First-principles data

With DFT (r2SCAN), we obtain for a sheet of MoSSe (P63mc) (2 layers) (remark: doubtful) an electron affinity (EA) of 3.69 eV.

With DFT (PBE), we obtain for MnFe2Co2(001) (#12) (9.1 Å thick layer) a work function φ of 4.26 eV.

With DFT (PBEsol), we obtain for VCoNiSi3 (R3m) a wavenumber of the lowest-lying optical phonon at the Brillouin zone centre (negative if imaginary) of 146.7 cm⁻¹.

With DFT (PBEsol), we obtain for indium-site cadmium (Cd_In) in InGaPSb (#156) (1/9 substitution) a mean density of states in a window of roughly ±0.4 eV centred on EF of 0.188 states/eV per atom.

With MACE-MPA-0 (machine-learned potential), we obtain for a neutral missing magnesium atom (V_Mg) in ordered Mg0.5Zn0.5O (#166) (28-site supercell, all Δμ = 0 relative to the elemental phases) a defect formation energy of 6.02 eV.

In experiments on undoped CdS (P63mc), the band gap is 2.4 eV (bulk). With r2SCANh, we obtain for a neutral missing cadmium atom (V_Cd) in hexagonal CdS (cell size N_atoms = 36) a calculated largest energy gap near the Fermi level of 1.828 eV, a calculated HOMO-LUMO energy gap ΔEHL of 0.194 eV, a total spin magnetic moment of the cell of 2 μ_B and a maximum atom-resolved spin moment of 0.206 μ_B.

Calculations on a 2D sheet of Al2Ga2TeSeS2 with DFT (r2SCAN) (remark: doubtful) yield an ionization energy of 5.67 eV.

Calculations on Ba2SnPbS4 (#4) with HSEsol (remark: doubtful: it includes the strain energy of another functional's geometry) yield an alloy formation enthalpy from the P21/c parent compounds BaSnS2 and BaPbS2 of -6.425 meV per atom.

With DFT (PBEsol), we obtain for a neutral F interstitial in LaAgF4 (R-3m) (24-atom cell, from the pure elements) a defect formation energy of -1.84 eV.

Calculations on indium-site titanium (Ti_In) in chalcopyrite CuInSe2 (1/8 substitution) with DFT (PBEsol) yield a lattice parameter a of 5.746 angstrom, a cell parameter along the c axis of 11.55 angstrom, an average distance from the dopant site to its 4 nearest neighbors of 2.469 angstrom and a relative change in volume per atom of -1.061 %.

With DFT (PBEsol), we obtain for ordered Hf0.5Ti0.5Ge(010) (#38) (7.6 Å thick layer) a work function φ of 3.92 eV.

Calculations on KF(001) (#225) (10.6 Å thick layer) with DFT (PBEsol) yield a surface energy of 0.19 J/m^2.

With DFT (PBE), we obtain for MoSi7C8 (#160) a lattice parameter a of 3.101 angstrom and a cell parameter along the c axis of 62.25 angstrom.

Calculations on InGaSbAs(11-20) (#160) (8.8 Å thick layer) with RPBE yield an ionization energy of 4.65 eV.

With DFT (PBEsol), we obtain for gallium-site silicon (Si_Ga) (site 3 of 3) in Ga5AlP6 (#8) (20% Si-doped) a calculated largest energy gap near the Fermi level of 1.284 eV and a calculated HOMO-LUMO energy gap ΔEHL of 0.000 eV.

When BN (hexagonal (h-BN), P63/mmc) is measured, the smallest direct gap is 6.4 eV (film, 300 K, photocurrent spectroscopy). With non-SCC DFTB+LJ (tight binding), we obtain for a sheet of BN (Fmm2) (2 layers) a calculated minimum direct band gap of 3.839 eV.

Calculations on ilmenite-type MgGeO3(11-20) (7.4 Å thick layer) with MACE-MPA-0 (machine-learned potential) yield a surface energy of 1.26 J/m^2.

Calculations on niobium-site tin (Sn_Nb) in ordered Ta0.25Nb0.75N (#187) (1/9 substitution) with DFT (PBEsol) (remark: doubtful) yield a mean density of states in a window of roughly ±0.4 eV centred on EF of 0.174 states/eV per atom.

Calculations on MgZn2Te3(11-20) (#156) (4.4 Å thick layer) with HSE06@PBE yield an ionization energy of 6.05 eV.

Calculations on the (100) surface of TaW (Cmmm) (9.7 Å film) with PW91 yield a work function φ of 4.04 eV.

With DFT-LDA, we obtain for a neutral Te vacancy (next to 6 Sb) in GeSb2Se2Te2 (R3m) (28-atom cell) a calculated HOMO-LUMO energy gap ΔEHL of 0.000 eV.

With HSE06@PBE, we obtain for a slab cut parallel to the (110) plane of BP (thickness of about 10 Å, with substitution of the outermost P by As) an electron affinity (EA) of 4.35 eV.

With DFT (r2SCAN), we obtain for selenium-site bismuth (Bi_Se) (next to 2 Ta and 1 Zr) in a sheet of HfZrTaSe6 (1/18 substitution) (remark: doubtful: it includes the strain energy of another functional's geometry) a substitution energy E_sub of 2.32 eV.

With DFT (PBEsol), we obtain for P substituting for Si (next to 3 Si and 1 Sn) in SnSi3 (R3m) (1 in 21) a substitution energy E_sub of 0.41 eV.